DFT results

DFT (PBEsol) gives Ag2InSn (space group P3m1, no. 156) ((0001) plane strained biaxially by +1%) (remark: doubtful) a DOS within ~0.2 eV of EF of 0.333 states/eV per atom. r2SCAN meta-GGA predicts that GaBNAs (space group P3m1, no. 156) (under 1 GPa) has a DOS within ~0.2 eV of EF of 0.183 states/eV per atom. revTPSS gives L1₀-ordered AuAg ((100) plane strained biaxially by +0.5%) a DOS within ~0.2 eV of EF of 0.247 states/eV per atom and an average Fermi velocity of 11.54 10⁵ m/s. PBEsol+U predicts that WTiO4 (space group I-4m2, no. 119) (biaxially strained by +3% in the (001) plane, cell otherwise fixed) has a DOS within ~0.2 eV of EF of 0.427 states/eV per atom. PBE+D3(BJ) predicts that VPtSe4 (space group C2/m, no. 12) has a DOS within ~0.2 eV of EF of 0.405 states/eV per atom, a spin polarization around the Fermi energy of 61.00 % and a maximum local spin moment of 1.264 Bohr magnetons. DFT (PBEsol) gives θ-CuGa2 ((001) plane strained biaxially by -2.25%) a DOS within ~0.2 eV of EF of 0.254 states/eV per atom, an average Fermi velocity of 11.07 10⁵ m/s and an avg. in-plane stress (+ = tension) of -3.843 GPa. DFT (PBEsol) gives Pr2CuS4 (space group I4/mmm) (at 3 GPa) a DOS within ~0.2 eV of EF of 2.362 states/eV per atom, a spin polarization around the Fermi energy of 95.57 % and a maximum local spin moment of 1.880 Bohr magnetons. DFT (PBE) predicts that hexagonal MnNiGe (space group P63/mmc, no. 194) (+3% [1-100] uniaxial strain, lateral dimensions fixed) has a DOS within ~0.2 eV of EF of 0.722 states/eV per atom, a spin polarization around the Fermi energy of -22.76 %, a maximum local spin moment of 3.027 Bohr magnetons, an elastic strain energy of 7.769 meV/atom and an axial stress under uniaxial loading (tensile positive) of 6.621 GPa. DFT-LDA predicts that CuAlSn2O6 (space group R3, no. 146) (remark: doubtful) has a DOS within ~0.2 eV of EF of 0.153 states/eV per atom. In experiments on Pt (Fm-3m), the shear modulus is 61 GPa (polycrystal, 291 K, pure, cast), the Young's modulus is 170 GPa (fcc), the C11 is 346.7 GPa (fcc, 298 K) and the C12 is 245.8 GPa (single crystal, 300 K, inelastic X-ray scattering). revTPSS gives Pt (space group Fm-3m) a DOS within ~0.2 eV of EF of 1.751 states/eV per atom, an average Fermi velocity of 4.366 10⁵ m/s, an isotropic shear modulus μ (Hill approximation) of 63.30 GPa, an isotropic Young's modulus in the Voigt–Reuss–Hill (VRH) scheme of 177.1 GPa, a C11 of 356.6 GPa and a C12 of 258.9 GPa. DFT-LDA gives TaGeC2 (space group P63mc) a DOS within ~0.2 eV of EF of 0.295 states/eV per atom, an isotropic shear modulus μ (Hill approximation) of 90.16 GPa, an isotropic Young's modulus in the Voigt–Reuss–Hill (VRH) scheme of 233.3 GPa, a C11 of 356.7 GPa, a C12 of 111.8 GPa and a C13 of 101.5 GPa. r2SCAN meta-GGA predicts that Cd (space group R-3m) has a DOS within ~0.2 eV of EF of 0.327 states/eV per atom, an average Fermi velocity of 14.66 10⁵ m/s, a C11 of 48.90 GPa, a C12 of 52.19 GPa, a C13 of 48.03 GPa and a C33 of 103.2 GPa. DFT (PBE) predicts that Na2CuSbO4 (space group P-6m2, no. 187) has a DOS within ~0.2 eV of EF of 0.242 states/eV per atom. r2SCAN meta-GGA gives InAuPdSn (space group P3m1, no. 156) a DOS within ~0.2 eV of EF of 0.477 states/eV per atom and an average Fermi velocity of 8.418 10⁵ m/s. DFT (PBEsol) predicts that ZnRuP2 (space group R3m, no. 160) (biaxially strained by +2.4% in the (0001) plane, cell otherwise fixed) has a DOS within ~0.2 eV of EF of 0.797 states/eV per atom, an average Fermi velocity of 3.399 10⁵ m/s, an elastic strain energy of 15.04 meV/atom and an avg. in-plane stress (+ = tension) of 5.258 GPa. PW91 predicts that rock-salt CdSe (+3.6% [111] uniaxial strain, lateral dimensions fixed) (remark: doubtful) has a DOS within ~0.2 eV of EF of 0.196 states/eV per atom. LAK predicts that Pb3Ga5 (space group C222) has a DOS within ~0.2 eV of EF of 0.409 states/eV per atom. rev-vdW-DF2 gives NbReS2Se2 (space group P-6m2, no. 187) (+2% [1-100] uniaxial strain) a DOS within ~0.2 eV of EF of 0.738 states/eV per atom, an elastic strain energy of 2.500 meV/atom and an axial stress under uniaxial loading (tensile positive) of 1.929 GPa. DFT-LDA predicts that SrCaNb2O6 (space group P4/mmm, no. 123) has a DOS within ~0.2 eV of EF of 0.250 states/eV per atom. DFT (PBEsol) predicts that Cu2ZnSiO4 (space group P-3m1, no. 164) has a DOS within ~0.2 eV of EF of 0.354 states/eV per atom. r2SCAN meta-GGA gives Mn2AuAl (space group Pmmm, no. 47) ((001) plane strained biaxially by +1.5%) a DOS within ~0.2 eV of EF of 0.619 states/eV per atom, an average Fermi velocity of 3.961 10⁵ m/s, a spin polarization around the Fermi energy of -47.21 % and a maximum local spin moment of 3.596 Bohr magnetons. DFT-LDA predicts that orthorhombic PtSi (space group Pnma, no. 62) has a DOS within ~0.2 eV of EF of 0.231 states/eV per atom. PW91 gives moncheite (PtTe2) a DOS within ~0.2 eV of EF of 0.434 states/eV per atom. DFT (PBE) predicts that Hf3ZrN4 (space group Cmmm) (+1.5% uniaxial strain along [001]) has a DOS within ~0.2 eV of EF of 0.322 states/eV per atom, an elastic strain energy of 2.884 meV/atom and an axial stress under uniaxial loading (tensile positive) of 5.046 GPa.